Calculated properties

| Crystal | Space group | Case | Functional | Result | experiment |
|---|---|---|---|---|---|
| Pt2CoNiSi4 | Pm | - | DFT-PBE | electronic DOS in a window of about ±0.2 eV centered on the Fermi energy 0.284 states/eV per atom | - |
| S4 Ta1 W1 | - | isolated sheet, uniaxial ε = +3% along the shortest lattice translation | DFT-PBE | electronic DOS in a window of about ±0.2 eV centered on the Fermi energy 0.389 states/eV per atom; strain energy 9.817 meV/atom; 2D uniaxial stress σ (positive in tension) 3.270 N/m | - |
| Pt1 Se6 Sn1 W1 | P3m1, no. 156 | - | r2SCAN+rVV10 | electronic DOS in a window of about ±0.2 eV centered on the Fermi energy 0.182 states/eV per atom | - |
| Se2 Sr1 Ta1 | P$\bar{6}$m2, no. 187 | - | DFT-PBE | electronic DOS in a window of about ±0.2 eV centered on the Fermi energy 0.550 states/eV per atom; mean Fermi velocity ⟨v$_{F}$⟩ 3.478 10⁵ m/s | - |
| Cr2Te3 | R-3 | -1% biaxial strain in the (11-20) plane | DFT-PBEsol | electronic DOS in a window of about ±0.2 eV centered on the Fermi energy 0.373 states/eV per atom; spin polarization near the Fermi level 61.41 %; maximum local spin moment 2.966 Bohr magnetons; strain energy 1.444 meV/atom; ⟨σ$_{∥}$⟩ (tension positive) -0.930 GPa | Cr2Te3 (P-31c): ordered moment 2.78 μB (for Cr, the largest of three Cr sites, by neutron scattering, on a single crystal) |
| Mo1 W7 | C2/m, no. 12 | (001)-plane biaxial strain: +2.4%, cell clamped out of plane | DFT-r2SCAN | electronic DOS in a window of about ±0.2 eV centered on the Fermi energy 0.438 states/eV per atom; ⟨σ$_{∥}$⟩ (tension positive) 15.41 GPa | - |
| Ge1 Pd1 Ta1 | P4/nmm, no. 129 | - | DFT-r2SCAN | electronic DOS in a window of about ±0.2 eV centered on the Fermi energy 0.619 states/eV per atom | - |
| B1 In1 Sb2 | R3m, no. 160 | - | SCAN | electronic DOS in a window of about ±0.2 eV centered on the Fermi energy 0.162 states/eV per atom; mean Fermi velocity ⟨v$_{F}$⟩ 4.396 10⁵ m/s | - |
| Bi1 Fe1 O3 | R3m, no. 160 | - | DFT-PBEsol | electronic DOS in a window of about ±0.2 eV centered on the Fermi energy 0.564 states/eV per atom; spin polarization near the Fermi level -58.46 %; maximum local spin moment 2.708 Bohr magnetons | Bi1 Fe1 O3 (R3c): ordered moment 3.8 μB (for Fe, approximate) |
| Al1 Cu1 Ti2 | P4/mmm, no. 123 | biaxially strained by +0.5% in the (001) plane | DFT-PBEsol | electronic DOS in a window of about ±0.2 eV centered on the Fermi energy 0.974 states/eV per atom | - |
| Ge3 Pb1 Si2 | P3m1, no. 156 | biaxially strained by +2.25% in the (0001) plane | DFT-PBEsol | electronic DOS in a window of about ±0.2 eV centered on the Fermi energy 0.139 states/eV per atom | - |
| LaCu3Pt2 | P6/mmm | - | vdW-DF2 | electronic DOS in a window of about ±0.2 eV centered on the Fermi energy 0.265 states/eV per atom | - |
| Ag2 Ni3 Pd1 Sn2 | Pm, no. 6 | - | revTPSS | electronic DOS in a window of about ±0.2 eV centered on the Fermi energy 0.590 states/eV per atom | - |
| Fe1 Ni1 Pd1 Pt1 | P2/m, no. 10 | +1.5% [100] uniaxial strain | DFT-PBEsol | electronic DOS in a window of about ±0.2 eV centered on the Fermi energy 1.071 states/eV per atom; mean Fermi velocity ⟨v$_{F}$⟩ 2.998 10⁵ m/s; spin polarization near the Fermi level -62.03 %; maximum local spin moment 2.945 Bohr magnetons; strain energy 2.269 meV/atom; axial stress under uniaxial loading (tensile positive) 3.811 GPa | - |
| Nb1 S4 W1 | Cm, no. 8 | biaxially strained by -2.4% in the (100) plane | DFT-PBEsol | electronic DOS in a window of about ±0.2 eV centered on the Fermi energy 0.476 states/eV per atom | - |
| zincblende TiN | - | - | optB88-vdW | electronic DOS in a window of about ±0.2 eV centered on the Fermi energy 0.450 states/eV per atom; mean Fermi velocity ⟨v$_{F}$⟩ 4.872 10⁵ m/s | - |